Computed values

When Sr$_2$MgSb$_2$ in Cmc2$_1$, no. 36 (under uniaxial strain of -0.8% in the [001] direction) is calculated with DD-r²SCANH, the calculated band-gap energy is 1.72 eV.

We ran PBEsol+DMFT on K$_2$MnCl$_4$Br$_2$ in I4/mmm, no. 139 ((001) in-plane biaxial strain of +2.4%, no out-of-plane cell relaxation) and found that its calculated band-gap energy is 1.48 eV.

We ran HISS+SOC on Ca$_2$MgAsSb in Cmc2$_1$, no. 36 and found that its calculated band-gap energy is 1.79 eV.

When ScPO4 in P21/c is calculated with HSE, the calculated band-gap energy is 4.99 eV. In the lab, ScPO4 (I41/amd) shows a band gap of 7.2 eV.

When InAl2PAs2 in I-4m2 is calculated with HSE, the calculated band-gap energy is 2.06 eV.

We ran rMS-RPBEl on ZrAg$_2$In in F$\bar{4}$3m, no. 216 and found that its calculated band-gap energy is 0.00 eV.

We ran HSE on ScAsO4 in Cmmm and found that its calculated band-gap energy is 2.70 eV.

When BeZnGe$_2$N$_4$ in I$\bar{4}$, no. 82 (at p = 4.5 GPa) is calculated with HSE, the calculated band-gap energy is 3.97 eV.

We ran HSE on MgSnP$_2$ in I$\bar{4}$2d, no. 122 (under uniaxial strain of +3.6% in the [110] direction) and found that its calculated band-gap energy is 1.95 eV.

We ran SCAN0 on BaCaSnO$_4$ in Cmcm, no. 63 and found that its calculated band-gap energy is 5.48 eV.

We ran SCAN+rVV10 on CdI2-type titanium(IV) telluride and found that its calculated band-gap energy is 0.00 eV. In experiments on TiTe2 (P-3m1), the band gap is 0 eV (metallic, no gap).

When Ag$_3$VTe$_4$ in P$\bar{4}$3m, no. 215 is calculated with HISS, the calculated band-gap energy is 1.48 eV.

We ran r²SCAN on In$_2$SnTe in I$\bar{4}$2d, no. 122 (remark: doubtful: the gap is so narrow that the bands may be crossed or inverted) and found that its calculated band-gap energy is 0.03 eV.

When InAl$_3$Ga$_3$P$_4$Sb$_3$ in Cm, no. 8 (-1.5% (001) biaxial strain) is calculated with DSH, the calculated band-gap energy is 0.91 eV.

We ran PBEsol+DMFT on GdNiAs in P63/mmc (on the lattice of LaNiAs) (remark: 4f levels left out) and found that its calculated band-gap energy is 0.00 eV.

We ran HSE on GeSi$_2$ in I4$_1$/amd, no. 141 (at p = 1.5 GPa) and found that its calculated band-gap energy is 1.06 eV.